Ba3In2O5Cl2 (I4/mmm) by r2SCAN+rVV10 => shear modulus 38 GPa, Young's modulus 98 GPa
HfTi2AlN (Cmcm, No. 63) by DFT-r2SCAN => shear modulus 115 GPa, Young's modulus 276 GPa
Fe3Si (Fm-3m) by DFT-r2SCAN => shear modulus 50 GPa, Young's modulus 137 GPa [experimental value: shear modulus 88 GPa (experimental value quoted from Rausch and Kayser), Young's modulus 203.07 GPa]
BaTaNiSe3 (Cmcm, No. 63) by r2SCAN+rVV10 => shear modulus 38 GPa, Young's modulus 97 GPa
Lu7As3Se6 (P-31m, No. 162) by DFT-r2SCAN => shear modulus 42 GPa, Young's modulus 102 GPa
Ti9Ru15Ge8 (Amm2, No. 38) by DFT-r2SCAN => shear modulus 119 GPa, Young's modulus 306 GPa
Y17Zr20N40 (R-3m, No. 166) by DFT-PBEsol => shear modulus 124 GPa, Young's modulus 309 GPa
Zn2Be4SeS5 (P1, No. 1) by r2SCAN+rVV10 => shear modulus 54 GPa, Young's modulus 134 GPa
Sr12Al14O32Te (I-4) by DFT-r2SCAN => shear modulus 52 GPa, Young's modulus 132 GPa
K5Li3Ba4Mg4H24 (R3m, No. 160) by DFT-r2SCAN => shear modulus 18 GPa, Young's modulus 45 GPa
YbGeF6 (R-3) by DFT-r2SCAN => shear modulus 17 GPa, Young's modulus 33 GPa
Li31MnO8SeCl15 (P2, No. 3) by DFT-r2SCAN => shear modulus 26 GPa, Young's modulus 66 GPa
Sr3MgZrO6 (R-3c, No. 167) by DFT-r2SCAN => shear modulus 56 GPa, Young's modulus 141 GPa
V2O5 (vanadium pentoxide) (P-3m1, No. 164) by DFT-r2SCAN => shear modulus 15 GPa, Young's modulus 40 GPa
Co(H2PO2)Cl·H2O (Pbca, No. 61) by r2SCAN+U+rVV10 => shear modulus 11 GPa, Young's modulus 28 GPa
K4PbI6 (R-3c, No. 167) by r2SCAN+rVV10 => shear modulus 6 GPa, Young's modulus 17 GPa
Zr7C6 (C2/m, No. 12) by DFT-r2SCAN => shear modulus 148 GPa, Young's modulus 353 GPa
Ti5Re4Hg3 (P4/mmm, No. 123) by r2SCAN+rVV10 => shear modulus 33 GPa, Young's modulus 92 GPa
Si3N4 (silicon nitride) (R-3, No. 148) by DFT-r2SCAN => shear modulus 129 GPa, Young's modulus 328 GPa [experimental value: Si3N4 (phase not stated): shear modulus 119.1 GPa (ceramic, 298 K, hot-pressed), Young's modulus 300 GPa (ceramic, approximate)]
TiO2 (titanium dioxide) (C2/m, No. 12) by r2SCAN+U => shear modulus 70 GPa, Young's modulus 184 GPa [experimental value: TiO2 (rutile, P42/mnm): shear modulus 109.48 GPa (single crystal, 298 K, Hill average from single-crystal constants, Brillouin scattering), Young's modulus 290 GPa]
Zn7BeTeSe7 (P3m1, No. 156) by DFT-r2SCAN => shear modulus 30 GPa, Young's modulus 77 GPa
MgPd2In (I4/mmm, No. 139) by DFT-r2SCAN => shear modulus 36 GPa, Young's modulus 98 GPa
Ba15Cu8PdW8O48 (Pmm2, No. 25) by r2SCAN+U => shear modulus 59 GPa, Young's modulus 151 GPa
HfZr2C2Te (P63/mmc, No. 194) by DFT-r2SCAN => shear modulus 114 GPa, Young's modulus 279 GPa